formula; symmetry; case; method; remark; result; measured
Mo2S2SeTe; #156; -; DFT (LDA); -; "computed widest gap near the Fermi level 0.306 eV; computed gap between filled and empty levels 0.306 eV"; -
CdZnSnO4; #74; neutral cadmium-on-tin antisite defect (Cd_{Sn}), 28-atom simulation cell; revTPSS; doubtful: the moment doesn't fit the electron count, so bands are partly filled on this k-mesh; "computed widest gap near the Fermi level 0.692 eV; computed gap between filled and empty levels 0.000 eV"; -
Ge2SiN4; #6; -; DFT (LDA); -; "computed widest gap near the Fermi level 3.059 eV; computed gap between filled and empty levels 3.059 eV"; -
Hf2SSe3; #156; neutral sulfur self-interstitial (S_{i}), (0001)-oriented, in-plane biaxial strain of -2%, supercell size 24 atoms; DFT-HSE06; -; "computed widest gap near the Fermi level 0.659 eV; computed gap between filled and empty levels 0.659 eV"; undoped Hf2SSe3 (alloy, P-3m1): band gap 1.35 eV (300 K, optical absorption edge)
GeSi2N4; #6; -; GFN1-xTB (tight binding); -; "computed widest gap near the Fermi level 3.959 eV; computed gap between filled and empty levels 3.959 eV"; -
cadmium diarsenide (CdAs2); #98; selenium incorporated on the arsenic sublattice (Se_{As}), 6.25% Se-doped; DFT-r2SCAN; -; "computed widest gap near the Fermi level 0.465 eV; computed gap between filled and empty levels 0.000 eV"; undoped CdAs2 (I4122): band gap 1.0 eV (approximate value, crystalline)
titanium orthosilicate (TiSiO4); #119; neutral titanium self-interstitial (Ti_{i}), -1.5% biaxial strain in the (001) plane of the ordered structure, 24-atom supercell; DFT-r2SCAN; -; "computed widest gap near the Fermi level 3.074 eV; computed gap between filled and empty levels 0.340 eV"; -
InAl2P2As; #156; selenium incorporated on the phosphorus sublattice (Se_{P}) (next to 3 Al and 1 In), 12.5% Se-doped; DFT-PBEsol; doubtful; computed widest gap near the Fermi level 0.925 eV; -
W3MoO12; #75; tantalum incorporated on the tungsten sublattice (Ta_{W}) (site 1 of 3), on 1 of 6 sublattice sites; DFT-r2SCAN; -; "computed widest gap near the Fermi level 0.482 eV; computed gap between filled and empty levels 0.000 eV"; -
M'-type yttrium tantalate; -; neutral yttrium-site vacancy (V_{Y}), 24-atom simulation cell; DFT-PBE; -; "computed widest gap near the Fermi level 3.201 eV; computed gap between filled and empty levels 0.105 eV"; YTaO4 (P2/c): optical gap 5.1 eV (at an unstated temperature, from absorption and luminescence, on a powder)
anhydrite (CaSO4); Cmcm; Y substituting for Ca, 25% Y; HSE03; -; "computed widest gap near the Fermi level 6.982 eV; computed gap between filled and empty levels 0.335 eV; net spin moment of the cell 0.988 μB; largest spin moment on one atom 0.698 μB"; -
Ge4SSe3; #6; aluminum incorporated on the germanium sublattice (Al_{Ge}) (site 1 of 4), 6.25% Al-doped; mBJ; -; "computed widest gap near the Fermi level 0.670 eV; computed gap between filled and empty levels 0.000 eV"; GeS0.25Se0.75 (alloy, Pnma): band gap 1.27 eV (nanostructure, diffuse reflectance)
K2MgZnF6; #225; thallium incorporated on the magnesium sublattice (Tl_{Mg}), 25% Tl-doped; WC; -; "computed widest gap near the Fermi level 3.358 eV; computed gap between filled and empty levels 0.206 eV"; -
Sc3InN4; #139; neutral indium-site vacancy (V_{In}), 32-atom simulation cell; DFT-PBEsol; -; "computed widest gap near the Fermi level 0.493 eV; computed gap between filled and empty levels 0.000 eV"; -
Mg3ZnO4; #221; neutral oxygen-site vacancy (V_{O}) (next to 6 Mg), 32-atom simulation cell; DFT (LDA); -; "computed widest gap near the Fermi level 1.504 eV; computed gap between filled and empty levels 1.504 eV"; -
MgZnSe2; #156; neutral selenium-on-zinc antisite defect (Se_{Zn}), (0001)-oriented, in-plane biaxial strain of -0.8%, supercell size 36 atoms; PBE0@PBE; -; "computed widest gap near the Fermi level 2.703 eV; computed gap between filled and empty levels 2.703 eV"; -
Ga4TeSeS2; P3m1; neutral Te-on-S antisite (site 1 of 2), 32-atom cell; HSE06@PBE; -; "computed widest gap near the Fermi level 1.182 eV; computed gap between filled and empty levels 1.182 eV"; -
Mo2S3Se; P3m1; As substituting for S (site 1 of 3), 1 in 12; DFT-r2SCAN; -; "computed widest gap near the Fermi level 0.594 eV; computed gap between filled and empty levels 0.000 eV"; Mo2S3Se (alloy, P63/mmc): optical gap 1.79 eV (1 layer, photoluminescence)
HfZr3O8; Amm2; -; DFT-HSE06; -; "computed widest gap near the Fermi level 5.828 eV; computed gap between filled and empty levels 5.828 eV"; -
ZrSSe; #74; chlorine incorporated on the selenium sublattice (Cl_{Se}), on 1 of 8 sublattice sites; DFT-PBE; -; "computed widest gap near the Fermi level 0.319 eV; computed gap between filled and empty levels 0.000 eV"; ZrSSe (P-3m1): band gap 1.46 eV (single crystal, n-type, approximate)
post-perovskite CaPtO3; -; -; DFT-r2SCAN; -; "computed widest gap near the Fermi level 1.513 eV; computed gap between filled and empty levels 1.513 eV"; -
CdI2-type hafnium disulfide; -; (0001) biaxial strain, ε_∥ = -3%; DFT (LDA); -; "computed widest gap near the Fermi level 0.396 eV; computed gap between filled and empty levels 0.396 eV"; unstrained HfS2 (P-3m1): band gap 1.96 eV
Sn3GeO8; #71; gallium incorporated on the tin sublattice (Ga_{Sn}) (site 2 of 2), on 1 of 6 sublattice sites; DFT-PBE; -; "computed widest gap near the Fermi level 0.833 eV; computed gap between filled and empty levels 0.000 eV"; -
gallium phosphide (GaP); -; neutral gallium-site vacancy (V_{Ga}), 32-atom simulation cell; DFT-PBE; doubtful: the moment doesn't fit the electron count, so bands are partly filled on this k-mesh; "computed widest gap near the Fermi level 1.225 eV; computed gap between filled and empty levels 0.000 eV"; undoped GaP (zincblende, F-43m): band gap 2.27 eV (300 K)
In2Ga3P2As3; #8; neutral gallium-site vacancy (V_{Ga}) (next to 2 As and 2 P), 30-atom simulation cell; PBEsol0; -; "computed widest gap near the Fermi level 0.682 eV; computed gap between filled and empty levels 0.556 eV; largest spin moment on one atom 0.214 μB"; -
Cd3Zn5S8; #156; -; HSE06@PBE; -; "computed widest gap near the Fermi level 2.328 eV; computed gap between filled and empty levels 2.328 eV"; -
ScAl3C3; #194; neutral oxygen interstitial (O_{i}), 42-atom simulation cell; DFT-HSE06; -; "computed widest gap near the Fermi level 0.647 eV; computed gap between filled and empty levels 0.000 eV"; -
WSSe; #6; neutral sulfur-site vacancy (V_{S}) (site 4 of 4), 24-atom simulation cell; PBE+D3(BJ); -; "computed widest gap near the Fermi level 0.519 eV; computed gap between filled and empty levels 0.519 eV"; WSSe (P3m1): optical gap 1.84 eV (film, 1 layer, photoluminescence band centre)
NaYbS2; R-3m; neutral Xe interstitial, 28-atom cell; HSE03; 4f levels left out; "computed widest gap near the Fermi level 2.761 eV; computed gap between filled and empty levels 2.761 eV"; undoped NaYbS2 (R-3m): band gap 2.7 eV (optical absorption)
LaYNb2O8; #5; -; vdW-DF-cx; -; "computed widest gap near the Fermi level 3.458 eV; computed gap between filled and empty levels 3.458 eV"; -
SiGe; #164; -; GFN1-xTB (tight binding); -; "computed widest gap near the Fermi level 0.367 eV; computed gap between filled and empty levels 0.367 eV"; Si0.5Ge0.5 (alloy, amorphous): optical gap 1.45 eV (film, hydrogenated a-Si,Ge:H, about 50 at.% Ge, glow discharge, Tauc plot)
SnC; P63mc; neutral Sn vacancy (site 1 of 3), 36-atom cell; DFT-r2SCAN; -; "computed widest gap near the Fermi level 0.332 eV; computed gap between filled and empty levels 0.000 eV"; -